Calculated properties

Formula; Space group; Case; expt.; Functional; Remark; Result
chalcopyrite BeSiP2; -; temperature: 300, mass of: Si, mass: 72.6; -; Boltzmann equation in r²SCAN, with Si's mass set to 72.6; -; "relative coherence contribution to the lattice thermal conductivity at room temperature (BTE, r2SCAN, one element's mass changed) 0.26 %; relative weight of four-phonon processes in the scattering of heat-conducting phonons at room temperature after changing the mass of one atomic species (r2SCAN Boltzmann transport) 5.6 %; phonon mean free path at 50% cumulative lattice thermal conductivity at room temperature (BTE, r2SCAN, one element's mass changed) 540.4 nm; a-axis lattice thermal conductivity κ_lat at room temperature with mass substitution on one element (r2SCAN, phonon BTE) 84.19 W m-1 K-1; κL along b at room temperature (r2SCAN, phonon BTE, modified mass for one element) 84.19 W m-1 K-1; lattice thermal conductivity along the c axis at room temperature (BTE, r2SCAN, one element's mass modified) 92.19 W m-1 K-1"
UB12; Fm-3m; -; -; r²SCAN; -; net magnetization 0.00 μB per atom
rutile GeO2; -; -; band gap = 4.68 eV (rutile, 10 K, optical absorption); r²SCAN; -; calculated Eg (direct) 2.51 eV
TiO2; Fd-3m; -; TiO2 (phase not stated): band gap = 3.3 eV; r²SCAN; -; calculated bandgap energy 3.79 eV
Al3Ir2(110) surface; I4/mmm; -; -; r²SCAN; -; work function 4.85 eV
BiSbSe3S; Cm; -; -; r²SCAN+rVV10; -; net magnetization 0.00 μB per atom
NiMgO2; Imma; -; -; Boltzmann equation in r²SCAN+U; -; mean relative phonon linewidth at room temperature (BTE, r2SCAN+U) 1.02 %
PdMn2O6; Pnnm; -; -; r²SCAN+U; -; "ρ 5.98 g/cm³; energy above the convex hull of competing phases 16 meV per atom"
post-perovskite Fe2O3; Cmcm; -; -; r²SCAN+U with independent particles and r²SCAN+U's gap, where absorption reaches 1 per μm; by direct transitions alone, 0.47 eV above the indirect gap; absorption onset (α = 1 μm⁻¹) 2.03 eV
CsCdSb; P4/nmm; -; -; r²SCAN; -; B0 19 GPa
Sn2InY(111) surface; P4/mmm; -; -; GGA-PBEsol; -; specific surface energy 0.61 J/m²
Ga4Mg7Ba2K2F24(110) surface; Fd-3m; -; -; r²SCAN; -; specific surface energy 0.64 J/m²
TiWRe2; R-3m; (01-12) surface; -; r²SCAN; -; work function 4.06 eV
Ru2MnTa; Fm-3m; -; -; r²SCAN; -; E_form -0.40 eV/atom
In3Sn(PF6)3Cl2; P1; gap: G0W0; -; the Bethe-Salpeter equation (on r²SCAN's bands, from G0W0's gap); -; calculated first bright exciton energy (based on the G0W0 gap) 5.10 eV
InZr6Sb; Pm-3; -; -; r²SCAN; -; "ρ 7.28 g/cm³; energy above the convex hull of competing phases 58 meV per atom; crystal binding energy relative to isolated atoms 5.27 eV/atom; Fermi-level density of states 0.94 per eV per atom"
Be2SiC2; P-4m2; -; -; r²SCAN; -; "ρ 2.87 g/cm³; crystal binding energy relative to isolated atoms 5.55 eV/atom"
orthorhombic inverse perovskite Ca3GeO; Pnma; -; -; r²SCAN; -; static εr 29.2
MoInCu2O4; R-3m; -; -; r²SCAN+U; -; E_form -1.41 eV/atom
VTa2O6; Pbcn; temperature: 300; -; Boltzmann equation in PET-OMat, on a structure that the potential relaxed and DFT didn't; -; "MLIP-BTE ⟨κ_lat⟩ at room temperature 6.91 W m-1 K-1; Tr(κL)/3 of the isotope-pure crystal at room temperature from the phonon Boltzmann equation with an ML interatomic potential 6.91 W m-1 K-1; average phonon broadening relative to mode frequency at room temperature from the BTE with a machine-learning force field 1.47 %; coherence fraction κC/κL at room temperature (MLIP, BTE) 5.64 %; 4ph share of the total scattering rate of heat-carrying phonons at room temperature (phonon BTE with an ML potential) 3.2 %; phonon mean free path at 50% cumulative lattice thermal conductivity at room temperature (BTE, machine-learning potential) 54.8 nm"
MnPtO4; P2/c; -; -; r²SCAN+U; -; "modulus of rigidity 120 GPa; Young's modulus 309 GPa"
ordered In0.25Al0.75As; I-42m; -; -; r²SCAN+rVV10; -; "ρ 4.30 g/cm³; energy above the convex hull of competing phases 3 meV per atom; crystal binding energy relative to isolated atoms 3.81 eV/atom"
sulvanite-type Cu3TaSe4; P-43m; (100) surface; -; r²SCAN+rVV10; -; specific surface energy 0.60 J/m²
WOBr4; I4; temperature: 600, bands: hse06, carriers: holes, doping: 19; -; phonons at Γ and the response to a field (r²SCAN); -; "DC dielectric constant specified in the AMSET settings 7.3; effective polar optical phonon energy 33 meV"